crystal  system  theory  result  experiment
antifluorite disodium sulfide  -  PBE  heat of formation -1.1 eV atom⁻¹  formation enthalpy -365 kJ/mol (298 K, thermochemical tables)
W2S3Se  2D form  HSE06  calculated electronic band gap 2.2 eV  -